According to r²SCAN+rVV10, In1 Pd4 Sb3 (space group Imm2, #44) has a formation energy of -0.48 eV per atom.

At the GGA-PBEsol level, Mo2 V7 (space group C2/m, #12) shows an elastic Debye temperature of 345.5 K.

According to HSE06, the (100) surface of Pd2Al (space group Pnma) (5.4 Å film) has a work function of 4.31 eV.

At the r²SCAN level, Mo substituting for Ni in BaNiO3 (space group P63mc) (1 in 6) (remark: doubtful) shows a substitution energy of -4.08 eV.

According to r²SCAN, Bi1 In1 N2 Sc4 (space group P-6m2, #187) has a formation energy of -1.33 eV per atom.

According to mBEEF, the (001) surface of TaPt2 (space group Pnma) (8.5 Å film) has a work function of 4.29 eV.

According to PET-MAD-S 1.6 (machine-learned potential), Bi3 Li4 Sb1 Sr4 (space group I4mm, #107) has a formation energy of -1.04 eV per atom.

According to HSE06, Ga substituting for Al in LaAlO3 (space group Imma) (1 in 12) has a substitution energy of 3.35 eV.

According to HISS, the V_Zn^{×} defect (site 5 of 5) in Ni1 Y2 Zn7 (space group P-4m2, #115) (30 atoms per supercell) has a density of states within about 0.4 eV of the Fermi level of 0.444 states/eV per atom.

According to r²SCAN, the Cd_Si defect (10-fold site) in Si3 Ta5 (space group Fmmm, #69) (1 in every 12 substituted) has a substitution energy of 2.45 eV.

According to HSE06, substitutional vanadium on the S site in Cr1 O8 Rb1 S2 (space group P-3, #147) (1 in every 6 substituted) has a calculated widest gap near the Fermi level of 3.597 eV, a calculated gap between filled and empty levels of 0.951 eV, a net spin moment of the cell of 8 μB and a largest spin moment on one atom of 2.389 μB.

At the LDA level, the Sb_Os defect in Br4 Os1 (space group Cmmm, #65) (1 in every 6 substituted) (remark: doubtful: the moment doesn't fit the electron count, so bands are partly filled on this k-mesh) shows a net spin moment of the cell of 2.703 μB and a largest spin moment on one atom of 1.114 μB.

At the r²SCAN level, Co substituting for Mg in bridgmanite (MgSiO3) (space group Pnma) (1 in 8) shows a substitution energy of 4.15 eV.

At the r²SCAN level, the (110) face of Ag1 Bi1 F2 S1 (space group Cmcm, #63) (d_slab = 11.0 Å) shows an electron affinity of 3.23 eV.

According to r²SCAN, the Ga_In^{×} defect (site 1 of 2) in Al1 Ga3 In2 N6 (space group R3, #146) (24 atoms per supercell) has a calculated widest gap near the Fermi level of 1.700 eV and a calculated gap between filled and empty levels of 1.700 eV.

At the r²SCAN level, Nb1 O4 V1 (space group Cmcm, #63) shows a density of 4.453 g/cm³, a mean distance to the nearest neighbour of 1.866 Å, a lattice constant a of 5.739 Å, a lattice constant b of 8.693 Å, a lattice constant c of 6.215 Å and a mean distance from V to its 4 nearest neighbours of 1.999 Å.

At the r²SCAN level, β-Li3TaO4 (space group C2/c, #15) shows a lattice constant a of 8.481 Å, a lattice constant b of 8.496 Å, a lattice constant c of 9.280 Å and a β of the conventional cell of 117.1 °. As measured, Li3TaO4 (C2/c) has a = 8.508, b = 8.516, c = 9.338 Å (diffraction, on the paper's own axes).

According to HISS, Al4 Au3 Ge1 La2 (space group C222, #21) has a density of states within about 0.4 eV of the Fermi level of 0.296 states/eV per atom.

At the LDA level, a bismuth substitutional on aluminum in Cr3Si-type Mo3Al (1 in 8) shows a density of states within about 0.4 eV of the Fermi level of 0.484 states/eV per atom.

At the rMS-RPBEl level, the Ti_V defect in A15 V3Pd (space group Pm-3n, #223) (1 in every 24 substituted) (remark: doubtful: it includes the strain energy of another functional's geometry) shows a substitution energy of -0.36 eV.

According to HSE06, the (100) face of D022 NbAl3 (d_slab = 5.7 Å) has a calculated band gap of 0.00 eV. Measurements on bulk NbAl3 (tI8 (Al3Ti type), I4/mmm) find a band gap of 0 eV (a metal, no gap).

At the vdW-DF2 level, Hf2 Ni4 Si4 Zr1 (space group Immm, #71) shows a volume of 15.0 Å³ per atom.

At the SevenNet-0+D3(BJ) (machine-learned potential) level, the W_Re defect in Ba2 Li1 N4 Re1 (space group P2_1/m, #11) (1 in every 4 substituted) shows a substitution energy of -0.37 eV.

According to r²SCAN, Cu2HgSnSe3S (space group Cm) has a formation energy of -0.35 eV per atom.

At the LDA level, a 2D slab of H2 S2 Sr1 (space group P-3m1, #164) (2-layer-thick film) shows an ionization energy of 5.37 eV.

At the PBEsol+DMFT level, the (110) face of Fe2 Ir1 (space group C2/m, #12) (d_slab = 7.9 Å) shows a largest lasting moment of a d shell in the paramagnet of 2.799 μB and a largest instantaneous moment of a d shell of 2.954 μB.

At the GGA-PBEsol level, Co1 Fe4 Ni2 Pd1 (space group I4mm, #107) shows an elastic constant C13 of 176.4 GPa, an elastic constant C33 of 300.8 GPa, an elastic constant C44 of 131.7 GPa, a largest spin moment on one atom of 2.678 μB, a Poisson's ratio (Hill average) of 0.313 and a longitudinal speed of sound in a polycrystal of 5.989 km/s.

At the HSE06 level, the (100) face of Rh2 Si1 (space group Pnma, #62) (d_slab = 8.0 Å) shows a calculated band gap of 0.00 eV.

At the LDA level, the Mg_In defect (site 1 of 3) in As8 B2 Ga3 In3 (space group Pm, #6) (1 in every 6 substituted) shows a calculated gap between filled and empty levels of 0.000 eV.

At the HSE06 level, the Ge_Ti defect in Se4 Ti3 (space group P6_3/m, #176) (1 in every 12 substituted) shows a density of states within about 0.4 eV of the Fermi level of 0.374 states/eV per atom.

At the r²SCAN level, the (001) face of Mo1 O2 Rb2 S2 (space group C2/c, #15) (d_slab = 4.2 Å) shows an ionization energy of 5.75 eV.

According to HSE06, Cu substituting for Ni in Co2NiB (space group C2) (1 in 8) has a density of states within about 0.4 eV of the Fermi level of 0.229 states/eV per atom, a spin polarisation near the Fermi level of -9.67 %, a net spin moment of the cell of 30.79 μB and a largest spin moment on one atom of 2.092 μB.